orthorhombic In$_3$AlP$_3$As (space group Amm2) was studied in DFT (PBE), where its volume equals 21 Å³/atom.
wurtzite GaN (space group P63mc) (+1% biaxial strain in the (0001) plane) was studied in DFT (r2SCAN), where its volume equals 12 Å³/atom. As measured, unstrained GaN (P63mc) has a volume of 11.52 Å³/atom (diffraction).
Mg2Zn2S3Se (space group P3m1) (+1.6% biaxial strain in the (0001) plane, other dimensions held) was studied in DFT (PBEsol), where its energy relative to the unstrained cell equals 4.693 meV/atom and its mean in-plane stress, positive in tension equals 2.235 GPa.
anatase-type tin dioxide was studied in DFT (PBE) (remark: without LO-TO splitting), where its top optical phonon equals 699 cm-1. Experimentally, SnO2 (rutile, P42/mnm) has a highest zone-centre phonon of 779.5 cm⁻¹ (powder, 80 K, Raman spectroscopy).
Within DFT (PBE), AuTe2Cl (space group Cmcm) (at 0.5 GPa) is found to have a lattice constant a of 4.106 Å, a lattice constant b of 12.38 Å, a lattice constant c of 8.751 Å, a density of 7.280 g/cm³, a mean distance to the nearest neighbour of 2.829 Å and a shortest distance from Te to its first shell of neighbours of 2.713 Å. Experiment gives AuTe2Cl (Cmcm) a = 4.02, b = 11.867, c = 8.773 Å (diffraction, on the paper's own axes).
β-germanium nitride (under biaxial strain of -1.2% in the (0001) plane) was studied in PW91, where its mean electron mass equals 0.25 m_e.
Within MACE-MPA-0 (machine-learned potential), HgZnSeTe (space group R3m) (remark: without LO-TO splitting) is found to have a top optical phonon of 183 cm-1.
PbMgSe2 (space group P3m1) was studied in DFT (PBE), where its energy of formation equals -0.8 eV/atom.
Within DFT (PBE), orthorhombic Sn$_2$BiTaO$_6$ (space group Pmm2) is found to have a hole mass (harmonic mean over directions) of 1.396 m_e.
Pd4Au3Ag (space group C2/m) was studied in EAM (force field) (remark: without LO-TO splitting), where its top optical phonon equals 179 cm-1.
A two-dimensional crystal of Ge$_2$S$_3$Se (in the unit cell of Sn$_2$S$_3$Se) was studied in DFT (PBE) (remark: doubtful), where its hole mass (harmonic mean over directions) equals 0.568 m_e.
A two-dimensional crystal of TaSe$_2$ (tantalum diselenide) was studied in DFT (PBE), where its lattice constant a equals 3.470 Å, its mean distance to the nearest neighbour equals 2.613 Å and its height between the outermost atoms equals 3.356 Å.
Within PET-OMAD-S (machine-learned potential), trigonal Al$_3$PAs$_2$ (space group P3m1) is found to have a lowest optical phonon at the zone centre (negative if imaginary) of 60.20 cm⁻¹.
Within GLLB-SC, monoclinic Hf$_3$SiO$_8$ (space group C2/m) ((010) plane strained biaxially by +2%, remaining dimensions unchanged) is found to have a theoretical band gap of 5.5 eV.
AgAuF4 (space group I4/mcm) (+1% biaxial strain in the (001) plane) was studied in DFT (r2SCAN), where its volume equals 15 Å³/atom. Experiment gives unstrained AgAuF4 (I4/mcm) a volume of 15.12 Å³/atom (diffraction).
Within DFT (PBE), In5Ga3O12 (space group P1) is found to have a longest distance from In to its first shell of neighbours of 2.437 Å.